{"formula": "InLaTe₂", "sg": "Amm2", "xc": "PBEsol", "shear modulus (VRH average) [GPa]": 31.60, "Young's modulus (Voigt–Reuss–Hill average) [GPa]": 79.09, "Poisson's ratio (Voigt–Reuss–Hill average)": 0.251, "longitudinal sound velocity v_l (polycrystalline) [km s⁻¹]": 3.678, "polycrystalline shear wave velocity [km s⁻¹]": 2.119, "Debye characteristic temperature from elastic data [K]": 225.4}
{"formula": "WNbCSn", "sg": "P-3m1", "xc": "LDA", "electronic density of states near the Fermi level (within about 0.2 eV) [states/eV per atom]": 0.559}
{"formula": "Al₃CuFeRu", "sg": "I4/mmm", "xc": "PBEsol", "V/N [A^3/atom]": 12.5}
{"formula": "Ba₂NiSi₃", "sg": "Pmm2", "xc": "MS-PBEl", "V/N [A^3/atom]": 24.7}
{"formula": "BIr", "sg": "P4/nmm", "xc": "r²SCAN", "unit cell dimension a [Å]": 2.860, "cell parameter along the c axis [Å]": 5.223, "volumetric mass density [g cm⁻³]": 15.78, "avg. NN distance r_NN [Å]": 2.074}
{"formula": "IrMo₂Rh", "sg": "Pmmm", "xc": "HSE06", "electronic density of states near the Fermi level (within about 0.2 eV) [states/eV per atom]": 0.330, "mean Fermi velocity ⟨v_F⟩ [10⁵ m/s]": 9.292}
{"formula": "GeK₃Se₃", "sg": "C2/m", "case": "-2.4% biaxial strain parallel to (010)", "xc": "GW (G0W0 from r2SCAN)", "calculated band gap [eV]": 3.74}
{"formula": "M-YTaO4", "sg": "C2/c", "measured": "optical gap 5.0 eV (single crystal, absorption edge from Tauc plots of polarized transmittance)", "xc": "HSE06", "calculated band gap [eV]": 5.74}
{"formula": "SnSi3", "sg": "R-3m", "xc": "PBEsol", "V/N [A^3/atom]": 23.3}
{"formula": "CdTe", "sg": "P4₂/mnm", "measured": "CdTe (F-43m): volume 34.01 Å³/atom (diffraction)", "xc": "PBEsol+D3", "V/N [A^3/atom]": 34.6}
{"formula": "Ti4CuAg", "sg": "Cmmm", "xc": "r²SCAN", "remark": "without LO-TO splitting", "maximum zone-center phonon frequency (no LO-TO splitting) [cm^-1]": 304}
{"formula": "CuIrS₂", "sg": "P2₁/m", "xc": "r²SCAN", "ΔH_f [eV per atom]": -0.40}
{"formula": "Hf₅In₃Mg₃Zr", "sg": "P-1", "xc": "r²SCAN", "ΔH_f [eV per atom]": -0.12}
{"formula": "O₆Ta₃Zr", "sg": "R-3", "xc": "r²SCAN", "total (electronic + ionic) dielectric constant": 13.4}
{"formula": "thortveitite (O₇Sc₂Si₂)", "case": "uniaxial strain ∥ [001]: +1%", "xc": "r²SCAN", "strain energy [meV atom⁻¹]": 0.644, "σ_uniaxial (tensile > 0) [GPa]": 1.794}
{"formula": "GeMg₂O₆Si", "sg": "C2/m", "xc": "PBEsol", "remark": "doubtful: two programs disagree under PBEsol", "hole eff. mass (directional harmonic avg.) [m_0]": 2.587}
{"formula": "AlAu", "sg": "P-6m2", "xc": "r²SCAN", "lowest q = 0 optical phonon frequency ν_opt (minus sign if imaginary) [cm^-1]": 180.2}
{"formula": "Ga3P2Bi", "sg": "P3m1", "xc": "HSE06", "electronic density of states near the Fermi level (within about 0.2 eV) [states/eV per atom]": 0.041}
{"formula": "GaGe₃Ti₂", "sg": "Amm2", "xc": "PET-OMAD-S (machine-learned potential)", "bulk modulus [GPa]": 113}
{"formula": "AuCl₃Cs₂K₂", "sg": "P4/mmm", "xc": "LDA", "hole eff. mass (directional harmonic avg.) [m_0]": 0.655, "shear modulus (VRH average) [GPa]": 7.97, "Young's modulus (Voigt–Reuss–Hill average) [GPa]": 21.00, "max. Γ phonon freq. (computed cell) [cm^-1]": 158.5, "enthalpy of mixing ΔH_mix from the Pm-3m end members K₄AuCl₃ and Cs₄AuCl₃ [meV atom⁻¹]": 38.31, "Poisson's ratio (Voigt–Reuss–Hill average)": 0.318}
{"formula": "GeSi₅", "sg": "P3m1", "case": "-2.25% biaxial strain parallel to (0001)", "xc": "PET-OMAD-S (machine-learned potential)", "strain energy [meV atom⁻¹]": 12.45, "average in-plane stress (σ_xx + σ_yy)/2 (tensile > 0) [GPa]": -4.461}
{"formula": "MgSe₄Te₂Zn₅", "sg": "P3m1", "xc": "PBEsol", "hole eff. mass (directional harmonic avg.) [m_0]": 0.255, "shear modulus (VRH average) [GPa]": 22.29, "Young's modulus (Voigt–Reuss–Hill average) [GPa]": 58.94, "c11 [GPa]": 88.24, "c12 [GPa]": 41.70}
{"formula": "CuNbTi₂", "sg": "Fm-3m", "xc": "PBEsol", "c44 [GPa]": 71.45, "isotropically averaged Drude plasma energy [eV]": 3.797, "direction-averaged ρλ [10⁻¹⁶ Ω m²]": 10.39, "Poisson's ratio (Voigt–Reuss–Hill average)": 0.317, "longitudinal sound velocity v_l (polycrystalline) [km s⁻¹]": 5.729, "polycrystalline shear wave velocity [km s⁻¹]": 2.964}
{"formula": "GeInSbSe", "sg": "P3m1", "xc": "SevenNet-0+D3(BJ) (machine-learned potential)", "c44 [GPa]": 4.84, "Poisson's ratio (Voigt–Reuss–Hill average)": 0.374}